Formula & Symmetry & Case & Method & Calculated smallest direct gap [eV] & expt. \\
\hline
SnSi$_3$C$_4$ & No. 38 & ε_[100] = -0.8%, uniaxial & HSE06@PBE & 2.072 & - \\
Li$_2$CO$_3$ & No. 194 & - & HSE06@PBE & 5.867 & Li2CO3 (C2/c): optical gap = 7.5 eV (roughly, between 7.1 and 7.6 eV by the onset's assumed shape, at 295 K, by reflection electron energy loss spectroscopy) \\
AlIn$_3$P$_3$Sb & No. 25 & constrained to the In$_3$AlAs$_3$Sb lattice & HSE06 & 0.870 & - \\
AlGaO$_3$ & No. 8 & - & LDA & 3.325 & AlGaO3 (alloy, R-3c): band gap = 6.45 eV (film, XPS energy-loss onset) \\